Calculated properties

We ran PBE0 on In₂AlSb₂As (P3m1, trigonal) (remark: doubtful: the run may have ended in a false, metastable or unconverged electronic or spin state) and found that its calculated band gap is 0.46 eV. When bismuth antimonate (P2₁/c, monoclinic) is calculated with PBE+D4, the volume is 15.3 Å³ per atom. Measurements on BiSbO4 (C2/c) find a volume of 12.86 Å³/atom (293 K, diffraction). When PbCuO₂ (P4/nmm, tetragonal) ((001) biaxial strain, ε = +1.6%) is calculated with LDA, the volume is 14.7 Å³ per atom. We ran PBE on Li₆InAuS₄ (R3̄, rhombohedral) (remark: doubtful: it includes the strain energy of another functional's geometry) and found that its energy of formation is -0.89 eV per atom.